DFT results

compound & space group & system & method & remark & result & observed \\
\hline
SnHfSe4 & - & 2D sheet, on the lattice of HfSnS4 & r2SCAN & - & mean distance to the nearest neighbour 2.654 Å; height between the outermost atoms 3.252 Å; mean distance from the Se site to its 3 nearest neighbours 2.669 Å & - \\
MnCuMg14O16 & P4/mmm, no. 123 & - & PBEsol & doubtful & magnetic moment 0.12 μB per atom & - \\
Pb & Fm-3m, no. 225 & - & r2SCAN & - & volume 31.0 Å³ per atom & volume = 30.33 Å³/atom (diffraction) \\
OsK2Cl3Br3 & Fmm2, no. 42 & - & HSE06 & - & largest spin moment on one atom 1.618 μB & - \\
Mg3SeTe2 & P63mc & - & PBE & without LO-TO splitting & highest zone-center phonon 305 cm⁻¹ & - \\
NiFe4 & Fmmm, no. 69 & -2% biaxial strain in the (001) plane & PBEsol & - & magnetic moment 1.86 μB per atom & unstrained Fe0.8Ni0.2 (alloy): saturation moment per atom = 2.22 μB \\
NaMnBi & P4/nmm & - & PW91 & - & largest spin moment on one atom 3.982 μB & ordered moment = 4.5 μB (for Mn, give or take 0.1, at 16 K, by neutron diffraction) \\
ZnTlGaO4 & R3m & -1% uniaxial strain along [11-20] & HSE03 & - & calculated band gap 1.54 eV & - \\
palmierite-type Nb2Ba3O8 & - & - & SevenNet-l3i5 (machine-learned potential) & - & volume 18.2 Å³ per atom & volume = 17.29 Å³/atom (diffraction) \\
Al3P2As & Cm, no. 8 & - & GFN1-xTB (tight binding) & - & bulk modulus 69 GPa & - \\
Ta2MoCN2 & P-6m2 & - & optB88-vdW & - & calculated band gap 0.00 eV & - \\
ZnGeCSe & I212121 & - & r2SCAN & - & electron effective mass 0.33 electron masses & - \\
InAl3As4 & P-43m & +2.25% uniaxial strain along [001] & PBE & - & hole mass (harmonic mean over directions) 0.182 m_e; energy relative to the unstrained cell 2.545 meV/atom; uniaxial stress, positive in tension 1.511 GPa & - \\
inverse spinel Fe3O4 & - & +0.8% biaxial strain in the (001) plane & PBE & - & calculated band gap 0.00 eV & - \\
BaV3O8 & P21/m & - & PBE+U & - & largest spin moment on one atom 1.010 μB & - \\
LiSb3O8 & P21/c, no. 14 & at 9 GPa & r²SCANh & - & calculated band gap 3.03 eV & - \\
Mo2W2TaC5 & P-6m2, no. 187 & - & PET-OMat-S (machine-learned potential) & - & volume 10.7 Å³ per atom & - \\
VTaO4 & Cmc21 & at 10 GPa & r2SCAN & - & calculated band gap 1.05 eV & - \\
Au8S & F-43m, no. 216 & - & vdW-DF2 & - & density of states within about 0.2 eV of the Fermi level 0.143 states/eV per atom & - \\
Pb2IrMnY2 & P-4m2, no. 115 & - & r2SCAN & - & density of states at the Fermi level 0.546 states/eV per atom; spin polarisation near the Fermi level 67.92 %; largest spin moment on one atom 4.016 μB & - \\
GeBi2STe3 & - & 2D sheet, +4.5% uniaxial strain in its plane, at right angles to a shortest lattice vector, other dimensions held & HSE06 & doubtful: the k-points may have missed a band edge, or a crossing of bands & calculated band gap 0.26 eV & - \\
CuNiCo & I4mm, no. 107 & -1% uniaxial strain along [110] & EAM (force field) & - & energy relative to the unstrained cell 0.379 meV/atom; uniaxial stress, positive in tension -1.064 GPa & - \\
SnSiO4 & Cmmm, no. 65 & +3% biaxial strain in the (010) plane, other dimensions held & PBEsol & - & calculated band gap 1.03 eV & - \\
Cu2BiS3 & P21/c & - & PET-OMat-S (machine-learned potential) & without LO-TO splitting & highest zone-center phonon 405 cm⁻¹ & - \\